First-principles data

formula & symmetry & case & lab value & method & volume [Å³/atom] \\
\hline
Bi₉O₈Te₃ & C2/m, monoclinic & - & - & r2SCAN & 21 \\
Ta₅IrB₂ (tantalum iridium boride) & I4/mcm, tetragonal & - & - & PBE & 15 \\
MgCr₂Te₄ (magnesium chromium telluride) & Fd-3m, cubic & - & - & r²SCAN+rVV10 & 28 \\
Pb₂WO₅ (lead tungsten oxide) & C2/c, monoclinic & - & - & r2SCAN & 15 \\
Gd-Cu-Al compound Gd₂CuAl & Fm-3m, cubic & - & - & PBE & 23 \\
BaMnO3 & P-6m2 & - & BaMnO3 (P63/mmc): volume 13.54 Å³/atom (diffraction) & r2SCAN & 13 \\
TlCu₂VO₄ (thallium copper vanadium oxide) & P4₂/n, tetragonal & - & - & r2SCAN & 19 \\
FeCoB & Fmmm & - & - & PBE & 9 \\
Cs2CaF4 & I4/mmm & - & - & r2SCAN & 21 \\
NiTa2Se7 & C2/m & - & - & r²SCAN+rVV10 & 22 \\
Ca3MgSe4 & P4/mmm & - & - & r²SCAN+rVV10 & 25 \\
LiNbOsSi (lithium niobium osmium silicide) & F-43m, cubic & - & - & PBE & 14 \\
NiMn₂F₆ (nickel manganese fluoride) & R3, rhombohedral & - & - & r²SCAN+U & 13 \\
Li₂O₂ (lithium oxide) & P2₁/c, monoclinic & - & Li2O2 (P63/mmc): volume 8.37 Å³/atom (diffraction) & r2SCAN & 10 \\
alpha-ZrNBr & - & - & volume 21.37 Å³/atom (diffraction) & r²SCAN+D4 & 22 \\
SrTaBO5 & C2/c & - & - & HSE06 & 12 \\
SrNi₄Si₂ (strontium nickel silicide) & I4/mcm, tetragonal & - & - & r2SCAN & 14 \\
CuPt-ordered Ga₂SbAs & - & - & - & PBE & 27 \\
La-Pd-Ga compound LaPd₂Ga₃ & P6/mmm, hexagonal & - & volume 18.29 Å³/atom (diffraction) & r2SCAN & 18 \\
bcc Nd & Im-3m & no spin & Nd (P63/mmc): volume 34.18 Å³/atom (diffraction) & PBE & 36 \\
TiTa₄C₅ (titanium tantalum carbide) & I4/m, tetragonal & - & - & r²SCAN+rVV10 & 11 \\
SbAsO4 & C2/c & - & SbAsO4 (P21/m): volume 14.65 Å³/atom (diffraction) & r²SCAN+D4 & 11 \\
Nd-Tl compound Nd₅Tl₄ & P6₃/mcm, hexagonal & - & - & PBE & 31 \\
AgHgSBr & Pmma & - & volume 26.49 Å³/atom (diffraction) & r²SCAN+rVV10 & 26 \\